DFT results

- Co2NiSiGe (space group #187): DFT (LDA) density of states N(E) averaged over approximately EF ± 0.2 eV 0.901 states/eV per atom
- VMoO5 (space group I4mm): DFT (PBE) unit-cell edge length a 5.109 Å, lattice constant c 8.949 Å, theoretical density 3.226 g cm⁻³, mean NN distance 1.825 Å
- defect chalcopyrite Ga2CdSe4, (001) in-plane biaxial strain of +3%: DFT (r2SCAN) unit-cell edge length a 5.988 Å, lattice constant c 10.42 Å, theoretical density 5.046 g cm⁻³, mean NN distance 2.461 Å, shortest Ga–neighbor distance in the first coordination shell 2.422 Å, longest Ga–X distance (X = first-shell neighbor) 2.429 Å; vs experiment: unstrained Ga2CdSe4 (I-4): a = 5.743, c = 10.756 Å (structure refinement); unstrained Ga2CdSe4 (defect chalcopyrite, I-4): density 5.32 g/cm³
- Ba2TiTaO6 (space group P4/mmm): DFT (PBE) density of states N(E) averaged over approximately EF ± 0.2 eV 0.239 states/eV per atom
- ordered GaP0.4As0.6 (space group #44): DFT (LDA) (remark: doubtful: it includes the strain energy of another functional's geometry) formation energy per atom -0.34 eV per atom
- TiSi2C3 (space group P3m1), -2.25% biaxial strain in the (0001) plane: DFT (LDA) (remark: doubtful) directional harmonic mean hole mass ⟨1/mh*⟩⁻¹ 0.860 m_e
- GeSi5 (space group #156): PBE0@PBE theoretical electronic band gap 1.71 eV
- wurtzite GaSb (space group P63mc): MACE-MPA-0 (machine-learned potential) minimum optical phonon frequency ω_min at the Γ point (imaginary modes negative) 47.65 cm-1